Calculated properties

Compound & Space group & Case & Method & Remark & Result & lab value \\
\hline
AlO(OH) & Pmn21 & - & r2SCANh & - & isotropic shear modulus 150 GPa; Young's modulus of a randomly oriented polycrystal 349 GPa; Poisson coefficient ν in the isotropic approximation 0.168; elastic stiffness constant C$_{11}$ 446 GPa; elastic stiffness constant C$_{12}$ 74.3 GPa; elastic stiffness constant C$_{13}$ 107 GPa & shear modulus = 145.2 GPa (single crystal, Brillouin scattering) \\
hexagonal trisodium antimonide & - & on the r2SCAN+rVV10 structure & HSE06 with spin-orbit coupling & - & computed direct band gap 0.84 eV & band gap = 1.1 eV (hexagonal, n-type photocathode) \\
monoclinic Na$_{2}$ZnGe$_{2}$S$_{6}$ & Cc & - & DFT-r2SCAN & - & lattice parameter along the a axis 7.296 Å; length of lattice vector b 12.377 Å; unit-cell edge length c 11.535 Å; angle β between lattice vectors a and c 100.56 degrees & - \\
K2Si2O5 & Cc & - & r2SCAN+D3 & - & computed direct band gap 5.18 eV & - \\
NbPt3 & P21/m & - & MACE-MPA-0 (a learned potential that was trained on PBE), at its own relaxed structure and not DFT's & - & E$_{form}$ -0.67 eV per atom & - \\
C15 CsBi$_{2}$ & - & - & DFT-PBEsol & - & average volume per atom 37.2 Å^3/atom & - \\
beta-FeB & Pnma & - & DFT-r2SCAN & - & isotropic shear modulus 166 GPa; Young's modulus of a randomly oriented polycrystal 403 GPa; Poisson coefficient ν in the isotropic approximation 0.217; elastic stiffness constant C$_{11}$ 362 GPa; elastic stiffness constant C$_{33}$ 460 GPa; elastic stiffness constant C$_{66}$ 195 GPa & Young's modulus = 343.23 GPa (293 K), Poisson's ratio = 0.15 \\
beta-dipotassium chromate & - & - & revTPSS & - & lattice parameter along the a axis 7.717 Å; length of lattice vector b 5.951 Å; unit-cell edge length c 10.513 Å & a = 7.663, b = 5.922, c = 10.388 Å (diffraction, on the paper's own axes) \\
tetragonal AISe & - & - & HSEsol & - & average volume per atom 27.2 Å^3/atom & volume = 27.00 Å³/atom (diffraction) \\
aluminium nitride (AlN) & - & on the r2SCAN structure & G0W0 from HSE06 & - & computed energy gap 6.65 eV & band gap = 6.28 eV \\
α-cuprous azide & - & - & DFT-PBE & - & computed direct band gap 2.10 eV & band gap = 4.17 eV \\
tetragonal barium copper sulfide fluoride (BaCuSF) & P4/nmm & - & DFT (LDA) & - & lattice parameter along the a axis 3.982 Å; unit-cell edge length c 8.870 Å & a = 4.123, c = 9.033 Å \\
NbRh3 & Pm-3m & - & vdW-DF-cx & - & lattice parameter along the a axis 3.853 Å & a = 3.857 Å (diffraction) \\
B2 PdIn & - & - & DFT-PBE & - & longitudinal sound speed 3.81 km/s; shear sound velocity 1.66 km/s; T$_{Debye}$ 209 K & - \\
orthorhombic Cd$_{4}$P$_{2}$I$_{3}$ & Pbca & on the r2SCAN+rVV10 structure & B3LYP & - & computed direct band gap 2.69 eV & - \\
lithium fluoride (LiF) & - & - & rVV10 & - & computed energy gap 8.84 eV & band gap = 13.6 eV (direct) \\
Cu2ZnSnSe4 & I-42m & - & BLYP & - & computed energy gap 0.00 eV & Cu2ZnSnSe4 (I-4): band gap = 0.96 eV (300 K, direct, optical absorption) \\
spinel LiTi$_{2}$O$_{4}$ & Fd$\bar{3}$m & - & MS2 & - & lattice parameter along the a axis 8.370 Å & a = 8.405 Å (spinel, powder X-ray diffraction) \\
chalcopyrite copper gallium ditelluride & - & - & DFT-r2SCAN & - & average volume per atom 27.5 Å^3/atom & - \\
orthorhombic CsGdHgSe$_{3}$ & Cmcm & on the r2SCAN+rVV10 structure & r2SCAN+rVV10 with independent particles and HSE06's gap, where absorption reaches 1 per μm & - & computed E$_{g}$ (optical) 2.45 eV & band gap = 2.53 eV (orthorhombic, single crystal, (001) face) \\
monoclinic zinc hexathiohypodiphosphate (Zn$_{2}$P$_{2}$S$_{6}$) & C2/m & - & RPBE & - & E$_{form}$ -0.37 eV per atom & - \\
rock-salt strontium monoxide & - & - & optB86b-vdW & - & E$_{form}$ -2.96 eV per atom & formation enthalpy = -141.2 kcal/mol \\
trigonal PGO (Pb$_{5}$Ge$_{3}$O$_{11}$) & P3 & - & revTPSS & - & E$_{form}$ -1.40 eV per atom & - \\
CsCl-type thallous bromide & - & - & LAK & - & computed direct band gap 2.69 eV & smallest direct gap = 3.02 eV (CsCl structure, 4.2 K, X6+ to X6-) \\
monoclinic zirconium trisulphide (ZrS$_{3}$) & P2$_{1}$/m & - & DFT (LDA) & the highest polar mode's & zone-center TO phonon frequency 505 cm-1 & - \\
andradite (Ca$_{3}$Fe$_{2}$Si$_{3}$O$_{12}$) & - & - & r2SCAN+D4 & in its own antiferromagnetic order & magnetization M 0.00 μ_B/atom & - \\
orthorhombic diiridium trisulfide (Ir$_{2}$S$_{3}$) & Pbcn & - & AM05 & - & lattice parameter along the a axis 8.413 Å; length of lattice vector b 5.985 Å; unit-cell edge length c 6.108 Å & - \\
BaFe2Se3 & Pnma & - & DFT (LDA) & - & spin moment at the Fe site 1.08 μB & ordered moment = 2.8 μB (orthorhombic Pnma, powder, for Fe, neutron scattering) \\
β-disilver telluride & - & - & BLYP & it relaxed far from the starting structure; of the electrons alone, at long wavelengths & RI 1.79; double refraction 0.599 & refractive index = 3.4 (β, long-wavelength limit, reflection and transmission) \\
1T-CrTe2 & P-3m1 & - & DFT-r2SCAN & - & E$_{form}$ -0.36 eV per atom & - \\
In & I4/mmm & - & rev-vdW-DF2 & - & elastic stiffness constant C$_{33}$ 43.2 GPa; elastic stiffness constant C$_{44}$ 4.4 GPa; elastic stiffness constant C$_{66}$ 4.8 GPa & C33 = 44.4 GPa (single crystal, 293 K), C44 = 6.6 GPa (tetragonal), C66 = 12 GPa (tetragonal, In type) \\
rhombohedral perovskite lanthanum aluminum oxide & - & - & LAK & - & E$_{form}$ -3.57 eV per atom & formation enthalpy = -3588 kJ/mol for La2Al2O6 (298 K) \\